Computed values

crystal & symmetry & system & theory & volume per atom [Å³ per atom] & expt. \\
\hline
CuCdCrF6 & P-31c & - & PBE+U & 13.7 & - \\
orthorhombic K2PdBr3Cl & No. 38 & - & SevenNet-l3i5 (machine-learned potential) & 34.8 & - \\
tetragonal indium monoselenide (InSe) & No. 140 & - & r²SCAN & 28.3 & - \\
ZrVW & Imma & -1.5% biaxial strain in the (001) plane & rev-vdW-DF2 & 17.1 & - \\
tetragonal ordered Hf0.4Zr0.6O2 & No. 139 & -1% equibiaxial strain in (001) & GGA-PBEsol & 10.5 & - \\
hexagonal RuNi2Cu & No. 187 & - & GGA-PBE & 12.1 & - \\
rhombohedral GaSc3O6 & No. 146 & +1% equibiaxial strain in (0001) & GGA-PBEsol & 11.2 & - \\
tetragonal NbWAl6 & No. 123 & P = 8 GPa & PET-OMat-S (machine-learned potential) & 14.8 & - \\
orthorhombic ordered Si1.5Ge0.5C & No. 44 & -1% equibiaxial strain in (001) & PET-OMat-S (machine-learned potential) & 13.2 & - \\
high quartz (silica) & - & - & SevenNet-0 (machine-learned potential) & 14.0 & volume 13.23 Å³/atom (diffraction) \\
orthorhombic silver(III) oxide (Ag2O3) & No. 43 & uniaxially strained by -0.5% along [001] & PET-MAD-S 1.6 (machine-learned potential) & 12.4 & unstrained Ag2O3 (Fdd2): volume 12.36 Å³/atom (diffraction) \\
aluminum arsenide (AlAs) & - & +0.8% equibiaxial strain in (110) & RPBE & 24.7 & unstrained AlAs (F-43m): volume 22.67 Å³/atom (diffraction) \\